Formula, Space group, Case, Method, Computed bandgap energy [eV], experiment
Cu3Sc3SiSe8, P-4, -3.6% biaxial strain in the (001) plane, r2SCAN, 1.33, -
BaAgPSe3, P2_1/m, -, r2SCAN, 0.00, -
CaYSeS, R3m, -, HSE12s, 0.00, -
InTaO4, Cmmm, -, LDA, 2.45, -
BeZn4S4Te, R3m, -, evGW0@r2SCAN, 1.76, -
ordered In0.5Ga0.5N, P3m1, -, WC, 0.28, "In0.5Ga0.5N (alloy, wurtzite, P63mc): band gap 1.75 eV (film, 295 K, optical absorption)"
MoPt3, Pmmn, -, HISS, 0.00, -
Mg2Zn2SSe3, P3m1, under uniaxial strain of -1% in the [11-20] direction, B1WC, 2.55, -
Ag2HgGeS3Te, Cm, -1.5% equibiaxial strain in (001), GW (G0W0@r2SCAN), 0.79, -
SrScS2Cl, C2/m, -, evGW0@r2SCAN, 4.21, -
YAgTe2, P2_12_12_1, -, HSE06, 1.31, -
Au3TaSe2Te2, Cmm2, -, DD-RSH-CAM, 1.69, -